First-principles data

We ran DFT-PBEsol on α-Ta2C (P-3m1) and found that its average volume per atom is 13.6 Å^3/atom. Measurements on it find a volume of 13.77 Å³/atom (293 K, diffraction).